Calculated properties

We ran vdW-DF-C09 on LiZn2GaAl (space group I-4m2) and found that its volume is 17 Å³/atom.
We ran MN12-SX on SiTe (space group Cmc21) (-1% biaxial strain in the (010) plane) and found that its calculated energy gap is 1.1 eV. In experiments on unstrained SiTe (amorphous), the optical gap is 1.24 eV (mobility edge to mobility edge transition, pump-probe reflectivity).
We ran LDA on Rh₁₀SnPb (space group C2/m) (+2% uniaxial strain along [100]) and found that its calculated energy gap is 0.0 eV.
When CaSn₃Se₄ (space group Pm3̄m) is calculated with BEEF-vdW, the volume is 29 Å³/atom.
We ran r2SCAN on Mg₂ZnO₃ (space group Immm) (+1.6% uniaxial strain along [001]) and found that its volume is 10 Å³/atom.
We ran r2SCAN on SrPt2B2C (space group I4/mmm) and found that its room-temperature resistivity is 16 micro-ohm cm.
When Ir₃In₂Al (space group P4/mmm) (+2.4% biaxial strain in the (001) plane) is calculated with HSE06, the lowest optical-branch frequency at the BZ center (negative for an imaginary mode) is 66.12 cm⁻¹.
When RaSnF6 (space group R-3) (at 6 GPa) is calculated with PBEsol (remark: without LO-TO splitting), the highest Γ-point phonon frequency is 571 cm⁻¹.
We ran r2SCAN on Mg₃ZnO₄ (space group C2/m) (at 1.5 GPa) and found that its calculated energy gap is 4.1 eV.
When LaAg₄Ga₂ (space group I4/mmm) is calculated with rMS-RPBEl, the formation enthalpy is -0.3 eV atom⁻¹.
When Ti₅Ga (space group Cmmm) (+1% uniaxial strain along [001]) is calculated with r2SCAN, the lowest optical-branch frequency at the BZ center (negative for an imaginary mode) is 167.4 cm⁻¹.
When AgIn₅S₄Se₄ (space group P4̄2m) is calculated with PBEsol, the volume is 26 Å³/atom.
We ran OFR2 on MgAg3 (space group Pmmm) and found that its calculated energy gap is 0.0 eV.
We ran HSE06 on VMoF₆ (space group R3̄) (+2.25% uniaxial strain along [11-20]) and found that its lowest optical-branch frequency at the BZ center (negative for an imaginary mode) is 91.01 cm⁻¹.
When Mg5ZnO6 (space group P-6m2) (at 2 GPa) is calculated with r2SCAN, the volume is 11 Å³/atom.
We ran PET-OMAD-S (machine-learned potential) on Ti2Re (space group P-3m1) and found that its volume is 15 Å³/atom.
We ran r2SCAN on PdPt2Bi2 (space group R-3m) (+1% biaxial strain in the (0001) plane) and found that its lowest optical-branch frequency at the BZ center (negative for an imaginary mode) is 72.62 cm⁻¹.
We ran HISS on L10 FePt (space group P4/mmm) and found that its volume is 15 Å³/atom. In experiments on it, the volume is 13.80 Å³/atom (diffraction).
We ran PET-OMat-S (machine-learned potential) on B₅N₄P (space group I4̄) (+0.8% uniaxial strain along [001]) and found that its volume is 7 Å³/atom.
We ran HISS on Ca₃VO₄ (space group Cmmm) (remark: not the ground state) and found that its net magnetic moment μ is 0.4 μB/atom.
We ran PBE0 on GeSi₂ (space group I4̄m2) and found that its calculated energy gap is 1.7 eV.
When GaVO4 (space group I-4) is calculated with PBEsol, the polycrystalline shear modulus in the Voigt-Reuss-Hill approximation is 8.00 GPa, the Young's modulus (Voigt–Reuss–Hill average) is 18.46 GPa, the c11 is 31.36 GPa, the c12 is -15.89 GPa and the c13 is 5.93 GPa.
When Cs2TlInTe2 (space group Pm) is calculated with r2SCAN+SOC, the volume is 46 Å³/atom.
We ran LDA on Fe₃SnAl₂ (space group P4/mmm) and found that its formation enthalpy is -0.2 eV atom⁻¹.